Compound	Space group	Method	Remark	Result	measured
Y6Ag2Ge	P-62m	r²SCAN	-	plasma frequency 2.12 eV; rms Fermi velocity 2.73 ×10⁵ m/s; resistivity times mean free path 32.4 ×10⁻¹⁶ Ω m²; lowest plasma frequency 1.47 eV; highest plasma frequency 3.04 eV; resistivity times mean free path along best axis 17.4 ×10⁻¹⁶ Ω m²	-
CoCO3	Cmcm	r²SCAN+U	-	volume 9.8 Å³/atom	CoCO3 (R-3c): volume = 9.37 Å³/atom (diffraction)
TlAgUTe3	Cmcm	r²SCAN+rVV10	-	states at Fermi level with spin-orbit coupling 0.39 per eV per atom	-
intermetallic Pt₃Cu₄Zn	Immm	r²SCAN	-	states at Fermi level with spin-orbit coupling 0.31 per eV per atom; cohesive energy with spin-orbit coupling 4.31 eV/atom	-
TaW2Mo	Pmmm	r²SCAN	-	absorption of a small sphere in water (400 to 700 nm) 11 μm²/μm³; absorption of a small sphere in water (700 to 1350 nm) 4.2 μm²/μm³	-
GeNTi₆	R3̄m	r²SCAN	-	resistivity times mean free path along worst axis 30.7 ×10⁻¹⁶ Ω m²	-
ZnWO₄ (zinc tungsten oxide)	P2/c	r²SCAN	-	mean Bader basin volume (Zn) 8.7 Å³; mean Bader basin volume (W) 8.9 Å³; mean Bader basin volume (O) 12.0 Å³	-
InSn₂I₅ (indium tin iodide)	I4/mcm	r²SCAN+rVV10	-	mean Bader basin volume (In) 30.8 Å³; mean Bader basin volume (Sn) 25.0 Å³; mean Bader basin volume (I) 42.4 Å³	-
RbDyMo₂O₈ (rubidium dysprosium molybdenum oxide)	P3̄m1	HSE	4f levels left out	computed least direct gap 5.57 eV	-
K₃Tl₃SnBr₈ (potassium thallium tin bromide)	R3̄m	r²SCAN+rVV10	-	energy of formation -1.31 eV/atom	-
K5SnSb3	P21/c	r²SCAN+rVV10 shifted to the HSE06 gap	-	computed onset above band gap 0.11 eV; onset of direct absorption at 10 per μm 1.63 eV; direct absorption at 589 nm 16 per μm; efficiency of an ideal solar cell 0.5 μm thick by direct absorption 30.5 %	-
Cs₂RbSr₂Cl₇ (cesium rubidium strontium chloride)	I4/mmm	r²SCAN+rVV10	-	electron mass (in the ab plane) 0.44 m_e; electron mass (along c) 0.48 m_e	-
BaCu2	P6/mmm	r²SCAN	-	shear modulus 20.9 GPa; Young's modulus 53.9 GPa; Poisson ratio 0.29; density 5.96 g/cm³; hydrostatic bulk modulus 42.8 GPa; universal anisotropy index 0.06	-
Dy5B2C5	P4/ncc	r²SCAN	-	bulk modulus 119 GPa	-
intermetallic Ni₈Pt	I4/mmm	r²SCAN	-	reflectance (450 nm) 69 %; reflectance (550 nm) 70 %; reflectance (633 nm) 71 %; reflectance (650 nm) 71 %	-
BaCu2S2	I41/amd	HSE	-	computed least direct gap 2.71 eV; computed band gap with spin-orbit coupling 2.71 eV	BaCu2S2 (α, Pnma): band gap = 2.3 eV
CaYGaGe	Amm2	r²SCAN	-	log moment slope with log volume -0.04; hydrostatic bulk modulus 62.3 GPa	-
intermetallic Y₅RhAu₂	Pbam	r²SCAN	-	volume 25.2 Å³/atom	-
TbIr3B2	P6/mmm	r²SCAN	-	mean Bader charge (Tb) 1.71 e; mean Bader charge (Ir) -0.60 e; mean Bader charge (B) 0.04 e	-
Cs₄VTe₄ (cesium vanadium telluride)	P4₂/nmc	r²SCAN+rVV10	-	site moments (V) 1.20 μB; site moments (Te) -0.04 μB	-
Cs₂NiO₂ (cesium nickel oxide)	I4/mmm	r²SCAN+U+rVV10	-	energy above hull 0.0 meV/atom; density 4.65 g/cm³	-
Ba2LaMoO6	P21/c	r²SCAN+U	-	electrons per atom (filled shells, Mo 4d) 3.4; band centre from the valence band top (filled shells, Mo 4d) -4.71 eV; electrons per atom (filled shells, O 2p) 4.9; band centre from the valence band top (filled shells, O 2p) -3.23 eV	-
intermetallic Sr₂Ag₃Al	Cm	r²SCAN	-	states at the Fermi level per eV per atom of its element (Sr 4d) 0.61; states at the Fermi level per eV per atom of its element (Ag 4d) 0.048; states at the Fermi level per eV per atom of its element (Al 3p) 1.40	-
intermetallic MnCo₅Ga₂	I4/mmm	r²SCAN	-	log moment slope with log volume 0.47; hydrostatic bulk modulus 189 GPa	-